{"compound": "trigonal KBa3Si5B7O24", "space_group": "P3", "method": "DFT (r2SCAN)", "D_calc [g cm⁻³]": 3.72, "formation energy with respect to competing phases [meV/atom]": 41, "cohesive energy of the solid [eV atom⁻¹]": 6.42}
{"compound": "trigonal scandium titanium carbide Sc3Ti13C8", "space_group": "P-3m1", "method": "DFT (r2SCAN)", "total magnetic moment per atom [μB per atom]": 0.00}
{"compound": "triclinic lithium tungsten oxide Li4WO5", "space_group": "P-1", "method": "DFT (r2SCAN)", "formation energy [eV atom⁻¹]": -2.40}
{"compound": "orthorhombic LiAl7O2N6", "space_group": "Pmc2_1", "method": "DFT (r2SCAN)", "rigidity modulus [GPa]": 106, "modulus of elasticity in tension [GPa]": 263}
{"compound": "cubic MnGa4 intermetallic", "space_group": "Im-3m", "system": "(110) facet", "method": "DFT (r2SCAN)", "r2SCAN energy change on adsorption of H2O without dissociation [eV]": -0.35}
{"compound": "orthorhombic BaSr2Sc6Zr6Sb6S3", "space_group": "Immm", "method": "DFT-PBEsol", "γ (most stable face and termination) [J m-2]": 0.46, "work function of the most stable termination of the lowest-energy surface [eV]": 1.56}
{"compound": "tetragonal Zn2Al intermetallic", "space_group": "P4/nmm", "method": "DFT (r2SCAN)", "computed VBM–CBM gap [eV]": 0.00}
{"compound": "cubic strontium platinum telluride SrPtTe", "space_group": "P2_13", "method": "r²SCAN+rVV10", "formation energy [eV atom⁻¹]": -1.07}
{"compound": "BaGeN2", "space_group": "Cmce", "method": "hybrid DFT (HSE06)", "computed minimum direct energy gap [eV]": 3.47, "computed E_g (with SOC) [eV]": 3.47}
{"compound": "cubic yttrium titanium nitride YTi7N8", "space_group": "Fm-3m", "method": "DFT (r2SCAN)", "cell volume per atom [Å3/atom]": 10.1}
{"compound": "trigonal Li2Ga2Ge2Si10Se2S", "space_group": "P-3m1", "method": "r²SCAN+rVV10", "total magnetic moment per atom [μB per atom]": 0.00}
{"compound": "hexagonal rubidium niobium sulfide RbNbS2", "space_group": "P6_3/mmc", "method": "the study of doping limits (r²SCAN, against HSE06's band edges)", "p-type Fermi level limit above E_v [eV]": -2.15, "n-type doping limit below the conduction band minimum [eV]": 1.95}
{"compound": "hexagonal sodium titanium boride Na3Ti8B18", "space_group": "P-6m2", "method": "r²SCAN+rVV10", "D_calc [g cm⁻³]": 3.70, "formation energy with respect to competing phases [meV/atom]": 46, "cohesive energy of the solid [eV atom⁻¹]": 6.29, "Fermi-level density of states [per eV per atom]": 0.15}
{"compound": "rhombohedral copper beryllium aluminum oxide CuBe4AlO6", "space_group": "R-3m", "method": "r²SCAN+U", "B_0 [GPa]": 211}
{"compound": "Zr8Os13Si3", "space_group": "P-3m1", "method": "DFT (r2SCAN)", "computed VBM–CBM gap [eV]": 0.00}
{"compound": "triclinic lithium strontium aluminum oxide Li3SrAlO4", "space_group": "P-1", "method": "PBEsol ΔSCF, scaled to measurement", "estimated lowest 4f→5d absorption energy of Ce³⁺ [eV]": 2.85}